## TiGeO4 in P-421m, (001) surface, 5.9 Å film
DFT-r2SCAN results
electron affinity: 5.0 eV

## Li$_{2}$NbVF$_{6}$ in R3, rhombohedral
PBEsol+U results
remark: doubtful: it includes the strain energy of another functional's geometry
ΔE$_{mix}$ vs. R3c LiVF$_{3}$ and R3c LiNbF$_{3}$: 338.4 meV/atom

## CdPtF6 in R-3, In substituting for Cd, 1 in 4
DFT-PBEsol results
remark: doubtful: it includes the strain energy of another functional's geometry
substitutional energy: -0.4 eV

## PtAl(110) surface in P4/mmm, tetragonal, 4.5 Å slab
DFT (LDA) results
density of states within about 0.2 eV of the Fermi energy: 0.390 states/eV per atom

## SrCeO3 in P3m1, (11-20) surface, 3.9 Å film
PBE+D3 results
surface energy σ: 0.9 J m-2

## Mo$_{2}$S$_{3}$Te in P3m1, trigonal, neutral $\mathrm{Mo_{S}}$ (site 1 of 6), 36-atom supercell
rev-vdW-DF2 results
remark: doubtful: the moment doesn't fit the electron count, so bands are partly filled on this k-mesh
net spin magnetization integrated over the cell: 2.124 μ_B
largest local spin magnetic moment μ$_{spin}$: 1.633 μ_B

## zircon-type ScAsO4 in I41/amd, (110) surface, 9.7 Å film
DFT-PBE results
surface energy σ: 0.7 J m-2

## MnP-type NiGe(001) surface, 11.5 Å slab
DFT-PBEsol results
E$_{vac}$ − E$_{F}$: 4.5 eV

## Al5B2P7 in Cm, neutral P vacancy (next to 2 B), 28-atom cell, from the pure elements
PBEsol+D3(BJ) results
remark: doubtful: it includes the strain energy of another functional's geometry
formation enthalpy: 4.3 eV

## HfN in P63/mmc, (10-10) surface, 10.8 Å film
DFT-PBE results
remark: doubtful: it includes the strain energy of another functional's geometry
surface energy σ: 2.0 J m-2

## CaGaN in P4/nmm, tetragonal, $\mathrm{O_{N}}$, site fraction 1/8
DFT-PBEsol results
substitutional energy: -3.5 eV

## ReCoP(010) surface in Pnma, orthorhombic, 3.8 Å slab
DFT-PBE results
nearest-neighbor distance averaged over all atoms: 2.290 Å
film thickness measured between the outermost atomic centers: 2.224 Å
shortest interatomic distance: 2.229 Å

## SrAlGe in P$\bar{6}$m2, hexagonal
DFT-r2SCAN results
density of states within about 0.2 eV of the Fermi energy: 0.385 states/eV per atom
avg. Fermi velocity v$_{F}$: 6.253 10⁵ m/s

## Cd$_{5}$SeTe$_{4}$ in Cm, monoclinic, $\mathrm{Mn_{Cd}}$ (site 1 of 5), site fraction 1/15
DFT-PBEsol results
calculated largest energy gap near the Fermi level: 0.386 eV
calculated gap between the highest occupied and lowest unoccupied levels: 0.386 eV
experiment: undoped Cd5SeTe4 (alloy, F-43m): band gap 1.43 eV (photoluminescence)

## TiTaSi$_{4}$ in C2, monoclinic, $\mathrm{As_{Si}}$ (site 1 of 4), site fraction 1/20
DFT-r2SCAN results
unit cell dimension a: 3.541 Å
lattice constant b: 13.88 Å
unit-cell parameter c: 3.565 Å
average distance from the dopant site to its 8 nearest neighbors: 2.665 Å
change in cell volume per atom: 1.002 %

## 1T-NiTe$_{2}$(11$\bar{2}$0) surface in P$\bar{3}$m1, trigonal, 9.6 Å slab
DFT-PBEsol results
nearest-neighbor distance averaged over all atoms: 2.473 Å
film thickness measured between the outermost atomic centers: 7.715 Å
shortest interatomic distance: 2.445 Å